{"formula": "monoclinic TaSnTeS2Se", "sg": "#8", "xc": "hybrid DFT (HSE06)", "theoretical band gap [eV]": 0.00}
{"formula": "tetragonal WPd7", "sg": "#139", "xc": "DFT (r2SCAN)", "theoretical band gap [eV]": 0.00}
{"formula": "monoclinic PdWS2Se2", "sg": "#12", "xc": "DFT (LDA)", "theoretical band gap [eV]": 0.00}
{"formula": "WMo5N3", "sg": "P3m1", "case": "+2% biaxial strain in the (0001) plane", "xc": "vdW-DF-C09", "theoretical band gap [eV]": 0.00}
{"formula": "trigonal AsSe2", "sg": "#164", "xc": "HSE12s", "theoretical band gap [eV]": 0.00}
{"formula": "tetragonal KLaZrSnO6", "sg": "#82", "case": "biaxially strained by -1% in the (110) plane", "xc": "HSE06@PBE", "theoretical band gap [eV]": 6.15}
{"formula": "V2MoSi", "sg": "Ama2", "xc": "hybrid DFT (HSE06)", "theoretical band gap [eV]": 0.00}
{"formula": "rhombohedral CdMoF6", "sg": "#148", "case": "biaxially strained by -0.8% in the (0001) plane", "xc": "PBEsol0", "theoretical band gap [eV]": 2.95}
{"formula": "HfW2O8", "sg": "P-3m1", "case": "+2% biaxial strain in the (0001) plane", "xc": "HSE06+D3(BJ)", "theoretical band gap [eV]": 5.08}
{"formula": "monoclinic Rb2Li4Ac2BiSb3", "sg": "#8", "xc": "hybrid DFT (HSE06)", "theoretical band gap [eV]": 1.23}
{"formula": "trigonal Ti3Ta2AlC2", "sg": "#156", "xc": "TASK", "theoretical band gap [eV]": 0.00}
{"formula": "monoclinic Ca3MgZn2N2Sb2", "sg": "#6", "case": "fixed Ca3MgZn2N2As2 cell", "xc": "r²SCAN+D4", "theoretical band gap [eV]": 0.00}
{"formula": "orthorhombic Ti4ReCo", "sg": "#65", "xc": "DFT (LDA)", "theoretical band gap [eV]": 0.00}
{"formula": "monoclinic Pb2Cd2SSe3", "sg": "#8", "case": "at p = 1.5 GPa", "xc": "hybrid DFT (HSE06)", "theoretical band gap [eV]": 1.04}
{"formula": "MnPSe4", "sg": "C2/m", "xc": "rev-vdW-DF2", "theoretical band gap [eV]": 0.00}
{"formula": "trirutile MgTa2O6", "case": "under uniaxial strain of -1.5% in the [110] direction", "xc": "hybrid DFT (HSE06)", "theoretical band gap [eV]": 4.50, "lab value": "unstrained MgTa2O6 (P42/mnm): band gap = 4.28 eV (absorption edge in optical transmission)"}
{"formula": "CdI2-type PdTe2", "case": "biaxially strained by +1.5% in the (10-10) plane", "xc": "r²SCAN+SOC", "theoretical band gap [eV]": 0.00, "lab value": "unstrained PdTe2 (P-3m1): band gap = 0 eV (a metal, no gap)"}
{"formula": "Ni3O4", "sg": "Cmmm", "case": "+3% biaxial strain in the (001) plane", "xc": "MS2", "theoretical band gap [eV]": 0.00}
{"formula": "orthorhombic W3TaB4", "sg": "#38", "case": "biaxially strained by +1% in the (100) plane", "xc": "DFT (r2SCAN)", "theoretical band gap [eV]": 0.00}
{"formula": "tetragonal TaW5Mo4", "sg": "#123", "case": "biaxially strained by +3% in the (001) plane", "xc": "hybrid DFT (HSE06)", "theoretical band gap [eV]": 0.00}
{"formula": "tetragonal Pt5PbP", "sg": "#123", "case": "biaxially strained by -2.4% in the (110) plane", "xc": "DFT (PBEsol)", "theoretical band gap [eV]": 0.00}
{"formula": "trigonal InBN2", "sg": "#156", "xc": "evGW0@r²SCAN", "theoretical band gap [eV]": 1.87}
{"formula": "orthorhombic TaW5Mo", "sg": "#42", "case": "ε_biax = -4.5% in the (001) plane, all other strains zero", "xc": "GAM", "theoretical band gap [eV]": 0.00}
{"formula": "hexagonal Ti4SnSiN2", "sg": "#187", "xc": "hybrid DFT (HSE06)", "theoretical band gap [eV]": 0.00}
{"formula": "monoclinic PdNb2O6", "sg": "#12", "xc": "DFT (LDA)", "remark": "doubtful: a missing or small moment may come from starting with too little spin, or none", "theoretical band gap [eV]": 0.16}
{"formula": "orthorhombic Hg2Cd3Se4Te", "sg": "#44", "xc": "HSE12", "theoretical band gap [eV]": 0.85}
{"formula": "A15 Nb3Si", "case": "ε_biax = -2.25% in the (001) plane, all other strains zero", "xc": "DFT (LDA)", "theoretical band gap [eV]": 0.00, "lab value": "unstrained Nb3Si (Pm-3n): band gap = 0 eV (a metal, no gap)"}
{"formula": "tetragonal Ti2Cu3", "sg": "#139", "case": "ε_biax = +1% in the (001) plane, all other strains zero", "xc": "HISS", "theoretical band gap [eV]": 0.00}
{"formula": "orthorhombic MgNiGaO4", "sg": "#74", "case": "biaxially strained by +0.5% in the (100) plane", "xc": "BEEF-vdW", "theoretical band gap [eV]": 0.00}
{"formula": "trigonal ordered Mg0.5Cd0.5S", "sg": "#156", "case": "biaxially strained by +2% in the (10-10) plane", "xc": "B3PW91", "theoretical band gap [eV]": 3.19}
{"formula": "tetragonal ZnTl2CdF6", "sg": "#123", "case": "at p = 3 GPa", "xc": "B1WC", "theoretical band gap [eV]": 4.81}
{"formula": "CaLi4P2", "sg": "Cmmm", "xc": "DFT (LDA)", "theoretical band gap [eV]": 0.00}